hafnium trisulphide (Cmcm) by r2SCAN+D3(BJ) → computed VBM–CBM gap 1.25 eV; vs measured: HfS3 (ZrSe3 type, P21/m): optical gap = 2.8 eV (optical absorption)
chromium monosulfide (P6₃/mmc) by DFT-PBEsol (remark: not the ground state) → calculated density 5.213 g/cm3, mean distance to the closest neighbouring atom 2.374 Å, lattice parameter a 3.355 Å, c-axis length 5.494 Å, average nearest-neighbor distance at the 6-coordinate S site 2.374 Å; vs measured: density = 4.85 g/cm³ (hexagonal), a = 3.455, c = 5.766 Å (NiAs type)
Na2Se5 (C2/m), +1.5% shear strain between [001] and [010] by GW (G0W0 from HSE06) → E_onset (α = 10 μm⁻¹) 2.210 eV, R at 589 nm 34.82 %, 589 nm refractive index 3.853, optical extinction coefficient at a wavelength of 589 nm 0.305, 193 nm refractive index 1.486, optical extinction coefficient at a wavelength of 193 nm 1.521
Pt₂AgCu₃ (P4/mmm) by DFT-PBEsol → heat of formation -0.07 eV atom⁻¹
antifluorite dimagnesium germanide (Fm3̄m), -1% uniaxial deformation along [001] by DFT (r2SCAN) → optical transition energy (median) 3.270 eV, energy difference ΔE with respect to the unstrained lattice 0.883 meV/atom, axial stress under uniaxial loading (tensile positive) -1.205 GPa
RuCuP (F-43m) by DFT (LDA) → near-Fermi-level density of states (DOS, window half-width ≈ 0.2 eV) 0.471 states/eV per atom, mean carrier speed at the Fermi energy 6.293 10⁵ m/s
antiperovskite FeCo₃N by DFT-PBEsol → near-Fermi-level density of states (DOS, window half-width ≈ 0.2 eV) 0.805 states/eV per atom, spin polarisation near the Fermi level -68.50 %, G_VRH 121.0 GPa, VRH Young's modulus 312.8 GPa, c11 460.5 GPa, c12 148.1 GPa
Lu₈AsPS₄ (Amm2) by MACE-MPA-0 (machine-learned potential) (remark: without LO-TO splitting) → highest phonon wavenumber at q = 0 (without LO–TO splitting) 316 cm-1
caesium diuranate (C2/m), under biaxial strain of +2.25% in the (001) plane by DFT (LDA) → computed minimum direct band gap 1.565 eV
In₂ZrCl₆ (R3̄), same cell size and shape as In₂ZrBr₆ by DFT (LDA) → computed minimum direct band gap 2.840 eV
CaPdMg₆ (P4/mmm) by hybrid DFT (HSE06) (remark: doubtful: it includes the strain energy of another functional's geometry) → heat of formation -0.15 eV atom⁻¹
NaO₂Cl (Cmcm) by DFT-PBEsol → calculated density 2.527 g/cm3, mean distance to the closest neighbouring atom 1.780 Å, lattice parameter a 5.656 Å, lattice parameter b 6.369 Å, c-axis length 6.598 Å, average nearest-neighbor distance at the 8-coordinate Na site 2.791 Å; vs measured: NaO2Cl (C2/c): density = 2.5 g/cm³
ordered Mg₀.₅Zn₀.₅VO₃ (Amm2), two-up, one-down spin sequence by DFT (r2SCAN) → computed VBM–CBM gap 1.75 eV
Si₂CN₄ (Aea2), under biaxial strain of -3% in the (010) plane by DFT-PBEsol → volume per atom 12.7 A^3/atom
Li₂SiTeO₆ (R3) by DFT-PBEsol → c13 13.48 GPa, c33 106.5 GPa, c44 12.31 GPa, Poisson's ratio (Hill) 0.302
Hf2VS2Se4 (Cm) by r2SCAN+D3(BJ) → total magnetic moment per atom 0.13 Bohr magnetons per atom
COSe (R3m), pressure: 2 GPa by HISS → computed minimum direct band gap 5.476 eV, reciprocal of the direction-averaged inverse hole effective mass 1.685 m₀
Zr₂TiCo₃Cu₆ (Fmmm), under biaxial strain of +1.6% in the (001) plane by EAM (force field) (remark: doubtful: it relaxed to a cell whose proportions differ from the given one's by over 8%) → energy difference ΔE with respect to the unstrained lattice 4.671 meV/atom, mean in-plane stress (negative in compression) 3.473 GPa
CaLaAuSSe₂ (Cmcm), pressure: 2 GPa by M08-SO → computed minimum direct band gap 4.009 eV
TiVCr₂N₄ (Pm) by DFT (r2SCAN) → volume per atom 9.2 A^3/atom
Ta₂NiPt (Pmm2), pressure: 2 GPa by hybrid DFT (HSE06) → near-Fermi-level density of states (DOS, window half-width ≈ 0.2 eV) 0.717 states/eV per atom, mean carrier speed at the Fermi energy 3.916 10⁵ m/s
CaMgPH (R-3m) by AM05 → reciprocal of the direction-averaged inverse hole effective mass 0.339 m₀
La₂MnPt₃As₄ (P4̄m2), ferromagnetic order by hybrid DFT (HSE06) → total magnetic moment per atom 0.43 Bohr magnetons per atom
SrCd₆ZnAg₃ (Amm2) by DFT-PBEsol → near-Fermi-level density of states (DOS, window half-width ≈ 0.4 eV) 0.397 states/eV per atom
Pd8SeS (P-4), +0.8% uniaxial strain along [100] by DFT-PBEsol → volume per atom 14.9 A^3/atom
TiMnPtIn (F4̄3m) by hybrid DFT (HSE06) (remark: doubtful) → computed VBM–CBM gap 0.00 eV
LiH₃N₃C₃Se₃Cl (R3m) by DFT-PBEsol (remark: doubtful) → average high-frequency dielectric constant 4.252, n_∞ (orientational average) 2.062
Pt₅GaAs (P4/mmm) by DFT (LDA) → R at 589 nm 65.33 %, 589 nm refractive index 3.951, optical extinction coefficient at a wavelength of 589 nm 4.590, 193 nm refractive index 2.013, optical extinction coefficient at a wavelength of 193 nm 2.082
C₆H₅I₂N (P2₁2₁2₁), under biaxial strain of +1% in the (010) plane by rVV10 → volume per atom 14.2 A^3/atom; vs measured: unstrained C6H5I2N (P212121): volume = 14.58 Å³/atom (200 K, diffraction)
Rh₂Mg₂Sn (P3̄m1) by DFT (r2SCAN) → volume per atom 18.4 A^3/atom
MgBeCd2Te4 (P3m1) by DFT-PBEsol → volume per atom 30.9 A^3/atom
Sc6AlSn (P4/mmm), +3% shear strain between [001] and [100] by DFT (LDA) → near-Fermi-level density of states (DOS, window half-width ≈ 0.2 eV) 1.694 states/eV per atom